| Compound | Space group | Case | Theory | Volume [Å³/atom] | observed |
|---|---|---|---|---|---|
| orthorhombic ordered Sn$_{0.5}$Ge$_{0.5}$ | Pmma, orthorhombic | -1.6% uniaxial strain along [100] | LAK | 30.5 | - |
| orthorhombic ordered Sn$_{0.5}$Si$_{0.5}$O$_{2}$ | Cmmm, orthorhombic | +2.4% biaxial strain in the (001) plane | r2SCAN+D3(BJ) | 10.1 | - |
| Ag2S | Cmcm | - | PBEsol | 19.3 | Ag2S (P21/c): volume = 18.93 Å³/atom (diffraction) |
| Ni3Ag3Sn2 | Pmm2 | - | PBE | 16.2 | - |
| tetragonal TiCoRuSi$_{6}$ | I4mm, tetragonal | - | PBE | 14.7 | - |
| HfTiMo2Si8 | Pm | -1.6% biaxial strain in the (100) plane | SevenNet-l3i5 (machine-learned potential) | 14.5 | - |
| FeB-type TiSi | - | +0.75% uniaxial strain along [001] | AM05 | 14.6 | - |
| hexagonal AlBNP | P$\bar{6}$m2, hexagonal | -2% uniaxial strain along [11-20] | PBE+D3(BJ) | 13.8 | - |
| monoclinic Lu$_{3}$GaO$_{6}$ | Cm, monoclinic | - | PBEsol | 13.2 | - |
| tetragonal InBa$_{2}$SbO$_{6}$ | P4/mmm, tetragonal | - | PET-MAD-S 1.6 (machine-learned potential) | 14.5 | - |
| tetragonal Sn$_{5}$S$_{2}$SeTe$_{2}$ | I4mm, tetragonal | - | PET-OMat-S (machine-learned potential) | 29.5 | - |
| fluorite-type SrF$_{2}$ | - | +0.8% biaxial strain in the (110) plane | PBEsol | 16.1 | unstrained SrF2 (Fm-3m): volume = 16.26 Å³/atom (diffraction) |
| orthorhombic CsO | Immm, orthorhombic | - | PET-MAD-S 1.6 (machine-learned potential) | 26.2 | volume = 26.11 Å³/atom (diffraction) |
| monoclinic FeAgO$_{2}$ | C2/m, monoclinic | - | PBEsol | 11.1 | FeAgO2 (R-3m): volume = 12.39 Å³/atom (diffraction) |
| cubic SnZrBa$_{2}$O$_{6}$ | Fm$\bar{3}$m, cubic | +0.75% uniaxial strain along [111] | PET-OMAD-S (machine-learned potential) | 14.4 | - |
| orthorhombic ordered In$_{0.5}$Ga$_{0.5}$Te | I222, orthorhombic | - | LDA | 27.3 | - |
| trigonal MoHfN$_{2}$ | P$\bar{3}$m1, trigonal | - | MACE-MPA-0 (machine-learned potential) | 11.3 | - |
| Ga5AlN6 | Cm | -1.5% biaxial strain in the (001) plane | PBE | 11.3 | - |
| rhombohedral SnSb$_{7}$ | R3m, rhombohedral | +0.5% uniaxial strain along [11-20] | PBE | 31.7 | - |
| berlinite-type GaPO$_{4}$ | - | - | PET-OMat-S+D3(BJ) (machine-learned potential) | 12.9 | volume = 12.60 Å³/atom (173 K, diffraction) |
| SnV4O12 | C2 | - | PBE+U | 15.8 | - |
| L12 Fe3Ga | Pm-3m | - | PBE | 12.2 | volume = 12.67 Å³/atom (diffraction) |
| rhombohedral MgHgPb$_{3}$Te$_{5}$ | R3m, rhombohedral | at 4 GPa | MACE-MPA-0 (machine-learned potential) | 29.8 | - |
| monoclinic InS | C2/m, monoclinic | -0.5% biaxial strain in the (001) plane | PBE+D3(BJ) | 23.0 | unstrained InS (Pnnm): volume = 23.29 Å³/atom (diffraction) |